DFT results

SnHfS2Se2 [Pm, monoclinic] / PET-OMAD-S+D3(BJ) (machine-learned potential) / G_Hill 24.75 GPa / E_VRH 62.24 GPa / VRH Poisson's ratio 0.257
Y2TaNbO8 [P1] / MACE-MPA-0 (machine-learned potential) / G_Hill 70.84 GPa / E_VRH 182.8 GPa / highest zone-center phonon frequency of the computed cell 742.9 cm-1 / YNbO4–YTaO4 mixing energy (P21 endmembers as reference) -0.132 meV per atom / VRH Poisson's ratio 0.290 / aggregate compressional wave velocity VP 6.085 km s⁻¹
BiCuO3 [R-3c, rhombohedral] / MACE-MPA-0 (machine-learned potential) / G_Hill 33.60 GPa / E_VRH 88.21 GPa / C11 147.8 GPa / C12 87.91 GPa / C13 54.53 GPa / C33 78.05 GPa
In3P2Sb [P3m1] / PBEsol (remark: doubtful) / G_Hill 22.11 GPa / E_VRH 58.57 GPa / C11 85.87 GPa / C12 46.08 GPa / C13 32.39 GPa / C33 107.0 GPa
Ga2In2SSe3 [P3m1, trigonal] / PBE+D3(BJ) / G_Hill 16.22 GPa / E_VRH 41.07 GPa / C11 75.34 GPa / C12 22.40 GPa
Ni5Pt4Fe3 [Pmmm, orthorhombic] / MACE-MPA-0 (machine-learned potential) / G_Hill 93.49 GPa / E_VRH 244.6 GPa / VRH Poisson's ratio 0.308
Ti3Zr2N5 [C2/m, monoclinic] / PET-MAD-S 1.6 (machine-learned potential) / G_Hill 142.4 GPa / E_VRH 355.2 GPa
CdMnSeTe [R3m] / PBEsol (remark: not the ground state) / G_Hill 13.90 GPa / E_VRH 37.91 GPa / C11 72.33 GPa / C12 40.18 GPa / C13 32.03 GPa / C33 67.39 GPa
zinc-blende SiGe [F-43m] / GFN1-xTB (tight binding) / G_Hill 38.97 GPa / E_VRH 99.91 GPa / C11 114.2 GPa / C12 57.41 GPa / C44 48.16 GPa / VRH Poisson's ratio 0.282
TiZrHfN3 [Imm2, orthorhombic] / MACE-MPA-0 (machine-learned potential) / G_Hill 129.3 GPa / E_VRH 332.5 GPa / VRH Poisson's ratio 0.285 / aggregate compressional wave velocity VP 6.984 km s⁻¹ / vt (polycrystal) 3.827 km s⁻¹ / Debye temperature from elastic wave velocities 566.6 K
Ga2AlIn3N6 [Cm, monoclinic] / PET-OMat-S (machine-learned potential) / G_Hill 77.08 GPa / E_VRH 195.8 GPa / highest zone-center phonon frequency of the computed cell 681.6 cm-1 / InGaN2–InAlN2 mixing energy (Cm endmembers as reference) -1.151 meV per atom / VRH Poisson's ratio 0.271 / hardness (Vickers, empirical estimate) 11.64 GPa
zincblende mercuric telluride / PBEsol (remark: doubtful: the k-mesh, or the interpolation on it, may be too coarse) / G_Hill 11.19 GPa / E_VRH 30.89 GPa / C11 50.93 GPa / C12 39.16 GPa / C44 17.17 GPa / VRH Poisson's ratio 0.381 [expt.: shear modulus = 14.7 GPa, Young's modulus = 39.4 GPa (290 K, Hill average from single-crystal stiffnesses), C11 = 54.8 GPa (zincblende, 290 K), C12 = 36.6 GPa (zinc blende, 300 K), C44 = 21.2 GPa (cubic), Poisson's ratio = 0.35 (290 K, Hill average from single-crystal stiffnesses)]